Simulation summary

Measurements on H3PO4 (P212121) at ambient pressure find a volume of 8.58 Å³/atom (295 K, diffraction).
Task: estimate the HSE06+D3 result for H3PO4 in Cm, No. 8 (at 1 GPa).
Answer: atomic volume 8.9 Å³/atom

Task: estimate the HSE06 result for ZrCoCu4 in F-43m, No. 216.
Answer: net magnetic moment μ 0.26 μB per atom

Task: estimate the r2SCAN result for ordered In0.25Al0.75Sb0.75As0.25 in P3m1, No. 156 (-1% biaxial strain in the (11-20) plane).
Answer: E(ε) − E(0) 2.122 meV per atom and average in-plane stress (tensile positive) -1.161 GPa

Q: What does MACE-MPA-0 (machine-learned potential) give for Sc4PtNi2In in R-3m, No. 166?
A: The C44 is 22.46 GPa, the Poisson's ratio (Voigt–Reuss–Hill average) is 0.348, the vL (polycrystal) is 4.390 km s⁻¹, the polycrystalline transverse sound velocity is 2.120 km s⁻¹ and the Debye temperature from elastic wave velocities is 270.1 K.

Task: estimate the GW (G₀W₀@r2SCAN) result for HgCr2O4 in I41/amd, No. 141.
Answer: theoretical energy band gap 1.77 eV

Q: What does PBEsol give for SrN6 in Fddd, No. 70?
A: The atomic volume is 14.7 Å³/atom.

Task: estimate the r2SCAN+D3(BJ) result for Nb5Te2 in I4/mmm, No. 139 (-2% biaxial strain in the (001) plane).
Answer: strain along the (001) plane normal 1.885 %

Q: What does r2SCAN give for NiAu in Pm-3m, No. 221 (on the lattice of PdAu)?
A: The mean nearest-neighbor separation is 2.768 Å and the Ni-site bond length averaged over the 8 nearest neighbours is 2.768 Å.

As measured, TaNi3 (Pmmn) has a = 4.24, b = 5.1, c = 4.52 Å (diffraction, on the paper's own axes).
Task: estimate the r2SCAN result for TaNi3 in Pmmn (+2% uniaxial strain along [100]).
Answer: cell length a 4.296 Å, b-axis lattice constant 5.045 Å, c 4.478 Å, D_calc 12.22 g/cm^3, mean nearest-neighbor separation 2.495 Å and shortest bond length from Ni to its first coordination sphere 2.485 Å

Task: estimate the DD-r2SCANH result for Bi2O2S in Pnnm, No. 58.
Answer: theoretical energy band gap 1.57 eV

Q: What does r2SCAN give for Mn2CoPtNi2 in P4mm, No. 99?
A: The DOS near EF (about ±0.2 eV) is 0.670 states/eV per atom, the spin polarization near EF is -61.02 % and the maximum atom-resolved spin moment is 3.742 μB.

Q: What does r2SCAN give for L12 VRh3 (+2.4% biaxial strain in the (111) plane)?
A: The DOS near EF (about ±0.2 eV) is 0.596 states/eV per atom, the mean carrier speed at the Fermi energy is 4.847 10⁵ m/s, the E(ε) − E(0) is 27.60 meV per atom and the average in-plane stress (tensile positive) is 12.99 GPa.

Task: estimate the HISS result for ludlockite PbFe4As10O22 (+1% biaxial strain in the (001) plane) (remark: not the ground state).
Answer: theoretical energy band gap 3.15 eV

Q: What does PBEsol give for KNCO in R3m?
A: The static dielectric constant ε0 is 4.1.

Task: estimate the PET-OMat-S (machine-learned potential) result for LaZnGa in C2/m, No. 12.
Answer: Debye temperature from elastic wave velocities 270.4 K

Q: What does HSE06 give for Lu2Si2Se7 in C2/m, No. 12?
A: The theoretical direct gap Eg,dir is 1.977 eV.

Q: What does HSE06+D3(BJ) give for C7H5F2NO in P21 (at 4 GPa)?
A: The theoretical direct gap Eg,dir is 4.683 eV.

Task: estimate the PET-MAD-S 1.6 (machine-learned potential) result for Cu2Si2PBi3 in C2.
Answer: Hill shear modulus 14.78 GPa, Young's modulus (Voigt–Reuss–Hill average) 40.62 GPa, Poisson's ratio (Voigt–Reuss–Hill average) 0.374, vL (polycrystal) 3.259 km s⁻¹, polycrystalline transverse sound velocity 1.461 km s⁻¹ and Debye temperature from elastic wave velocities 167.3 K

Task: estimate the PBEsol result for Sc3SiS2 in Immm (+1% biaxial strain in the (001) plane, other dimensions held).
Answer: theoretical energy band gap 0.00 eV

Q: What does HISS give for MnCl2 in Cmc21?
A: The maximum atom-resolved spin moment is 4.654 μB.

Task: estimate the EAM (force field) result for Ti2TaMo in P4/mmm.
Answer: B0 161 GPa

Task: estimate the PBEsol result for Cu2GeSe3 in Fdd2, No. 43 (at 2 GPa).
Answer: DOS near EF (about ±0.4 eV) 0.158 states/eV per atom

Experimentally, LuAgMo2O8 (scheelite-type, I41/a) at ambient pressure has a band gap of 3.08 eV.
Q: What does N12-SX give for LuAgMo2O8 in P-3m1, No. 164 (at 10 GPa)?
A: The theoretical direct gap Eg,dir is 4.271 eV.

Task: estimate the HSE06 result for Mg3Zn3S4Se2 in P3m1, No. 156 (+1% uniaxial strain along [1-100]).
Answer: cell length a 4.011 Å, c 19.49 Å, D_calc 3.419 g/cm^3, mean nearest-neighbor separation 2.406 Å, shortest bond length from S to its first coordination sphere 2.347 Å and longest S bond length in the first coordination shell 2.459 Å